Computed values

With HSE06, we obtain for K2ZnSiO4 (space group Pc) a calculated minimum direct energy gap of 5.47 eV. Calculations on Ba₂Cu₄O₅Br₂ (space group I4/m) with r2SCAN+rVV10 yield a maximum local magnetic moment of 0.53 μB, a net magnetization of 0.00 T and a FM stabilisation energy against the most favourable competing order of -102 meV per magnetic atom. Calculations on BaPb2Sb2 (space group P-3m1) with optB86b-vdW yield a cell volume per atom of 38 Å3/atom. Calculations on cesium lanthanum fluoride (Cs₃LaF₆) (space group R3̄) with r2SCAN yield a formation energy ΔEcp relative to the most competing phases of 35 meV per atom. Calculations on Ta4W4NiSe (space group P4/nmm) with r2SCAN+rVV10 yield a density of 15.99 g/cm^3, an atomisation energy per atom of 7.67 eV atom⁻¹ and a total DOS at the Fermi energy of 0.44 per eV per atom. Calculations on hexagonal Na3Sb (space group P63/mmc) with r2SCAN yield a density of 2.72 g/cm^3, a formation energy ΔEcp relative to the most competing phases of -88 meV per atom and an atomisation energy per atom of 2.02 eV atom⁻¹. In the lab, it shows a density of 2.67 g/cm³ (Na3As type). With r2SCAN+rVV10, we obtain for thallium mercury sulfide (Tl₂Hg₃S₄) (space group C2) a cell volume per atom of 27 Å3/atom. Experimentally, Tl2Hg3S4 (C2/c) has a volume of 25.07 Å³/atom (293 K, diffraction). With r2SCAN+U+rVV10, we obtain for Rb2VCl6 (space group I4/mmm) a density of 3.07 g/cm^3 and a formation energy ΔEcp relative to the most competing phases of -52 meV per atom. With r2SCAN, we obtain for Cs₃CuCl₂F₃ (space group P1̄) an enthalpy of formation of -2.3 eV atom⁻¹. With r2SCAN, we obtain for potassium silver oxide (K₅Ag₃O₄) (space group Fmm2) a total magnetic moment per atom of 0.0 μ_B/atom. With r2SCAN, we obtain for Ba(IO3)2 (space group C2/c) a calculated minimum direct energy gap of 4.20 eV. With r2SCAN, we obtain for Sr2FeRuO6 (space group P4/mmm) a maximum local magnetic moment of 3.74 μB, a net magnetization of 0.00 T and a FM stabilisation energy against the most favourable competing order of -84 meV per magnetic atom. Calculations on LiMgN (lithium magnesium nitride) (space group Pnma) with r2SCAN yield a shear modulus of elasticity of 86.5 GPa and a Young's modulus of 203 GPa. With PBE, we obtain for LaFeO4 (space group I41/amd) a density of 4.68 g/cm^3, a formation energy ΔEcp relative to the most competing phases of -54 meV per atom and an atomisation energy per atom of 5.73 eV atom⁻¹. With r2SCAN, we obtain for yttrium rhenium oxide (Y₂Re₂O₇) (space group Fd3̄m) an enthalpy of formation of -2.6 eV atom⁻¹. Calculations on Ca2MnWO6 (space group R3) with r2SCAN+U yield a maximum local magnetic moment of 4.13 μB, a net magnetization of 0.00 T and a FM stabilisation energy against the most favourable competing order of -5 meV per magnetic atom. Measurements on Ca2MnWO6 (P21/c) find an ordered moment of 4.91 μB (for Mn, 1.9 K, neutron powder diffraction).